KCoO2 (space group P4/nmm) was studied in HSE06 (remark: not the ground state), where its net magnetic moment equals 1.0 μB/atom. Hf3CO2 (space group Immm) ((001) in-plane biaxial strain of +2%) was studied in r²SCAN (remark: doubtful), where its lattice constant c equals 9.881 Å and its longest distance from O to its first shell of neighbours equals 2.376 Å. Within LDA, LiNaZnS2 (space group C2/c) (remark: doubtful: it includes the strain energy of another functional's geometry) is found to have a formation energy of -1.1 eV/atom. barium gallate (BaGa2O4) (space group P21) was studied in SevenNet-0+D3(BJ) (machine-learned potential), where its bulk modulus equals 71 GPa. Within HSE06, La3AuS6 (space group P-1) (-1.2% biaxial strain in the (001) plane) is found to have a volume of 26 Å³/atom. ordered In0.2Al0.8As0.6Sb0.4 (space group Imm2) was studied in PBEsol, where its volume equals 26 Å³/atom. Within r²SCAN, Ag2CdGeS2TeSe (space group P1) is found to have a volume of 26 Å³/atom. When unstrained AgGaS2 (I-42d) is measured, the electronic permittivity is 5.7 (optical reflectivity). When unstrained AgGaS2 (chalcopyrite, I-42d) is measured, the refractive index is 2.4. chalcopyrite silver gallium sulfide ((001) in-plane biaxial strain of -4.5%) was studied in r²SCAN, where its lowest optical phonon at the zone centre (negative if imaginary) equals 32.00 cm⁻¹, its mean electronic relative permittivity equals 6.443 and its long-wavelength refractive index (mean over directions) equals 2.538.